Compound & Symmetry & experimental value & Functional & Remark & Magnetic moment per atom [μ_B/atom] \\
\hline
orthorhombic PaRuB$_2$ & Pnma & - & DFT-r2SCAN & the magnetic order is undecided & 0.12 \\
hexagonal Ti$_5$Sn$_3$O & P6$_3$/mcm & - & DFT-r2SCAN & - & 0.00 \\
trigonal In$_4$Se$_5$ & P3m1 & - & HSE06+D3 & - & 0.00 \\
monoclinic Na$_2$Be$_3$Al$_2$F$_{14}$ & P2$_1$ & - & r2SCAN+rVV10 & - & 0.00 \\
BaSn2S2 & P-3m1 & - & DFT-r2SCAN & - & 0.00 \\
monoclinic KGeCl$_2$F & P2$_1$/m & - & r2SCAN+rVV10 & - & 0.00 \\
rhombohedral magnesium carbodiimide & R-3m & - & DFT-HSE06 & - & 0.00 \\
monoclinic AlICl$_6$ & C2 & - & rev-vdW-DF2 & - & 0.00 \\
TeI & R-3m & - & optB86b-vdW & - & 0.00 \\
ZrSn2 & Fddd & - & DFT-r2SCAN & - & 0.00 \\
rhombohedral GaSnAsS & R3m & - & DFT-PBE & - & 0.00 \\
CsInSbBr7 & Cm & - & r2SCAN+rVV10 & - & 0.00 \\
TiMoH4 & R-3m & - & DFT-r2SCAN & - & 0.00 \\
rhombohedral CsCON & R-3c & - & DFT-r2SCAN & - & 0.00 \\
orthorhombic Hf$_3$CBi & Cmcm & - & DFT-r2SCAN & - & 0.00 \\
monoclinic chromium phosphorus tetrasulfide & C2/m & - & r2SCAN+rVV10 & - & 0.00 \\
LiBePdBr5 & Pm & - & r2SCAN+rVV10 & - & 0.00 \\
tetragonal PaGa$_3$ & I4/mmm & - & DFT-r2SCAN & - & 0.00 \\
triclinic tetrasodium silicate & P-1 & - & DFT-r2SCAN & - & 0.00 \\
tetragonal Sr$_3$Bi$_4$I$_2$ & I4/mmm & - & r2SCAN+rVV10 & - & 0.00 \\
β-stannous selenide & Cmcm & - & vdW-DF-cx & - & 0.00 \\
orthorhombic Sr$_2$TaO$_3$N & Immm & - & DFT-HSE06 & - & 0.00 \\
hexagonal CaSc$_2$B$_6$ & P6/mmm & - & DFT-r2SCAN & - & 0.00 \\
La3Nb2N6 & I4/mmm & - & DFT-r2SCAN & - & 0.00 \\
rhombohedral Mg$_4$As$_2$Te & R-3m & - & r2SCAN+rVV10 & - & 0.00 \\
hexagonal GdRh$_3$B$_2$ & P6/mmm & saturation moment per atom = 1.283 μB & DFT-r2SCAN & - & 1.21 \\
Ba2Si & Pnma & - & DFT-HSE06 & - & 0.00 \\
Pd3H4 & Pm-3m & - & DFT-r2SCAN & - & 0.00 \\
rhombohedral CaIn$_2$SnO$_6$ & R3 & - & DFT-HSE06 & - & 0.00 \\
rhombohedral ordered Cs$_{0.5}$Rb$_{0.5}$N$_3$ & R-3m & - & DFT-r2SCAN & - & 0.00 \\
Y4Ga2Te3 & P-3m1 & - & r2SCAN+rVV10 & - & 0.00 \\
trigonal YAlI & P-3m1 & - & r2SCAN+rVV10 & - & 0.00 \\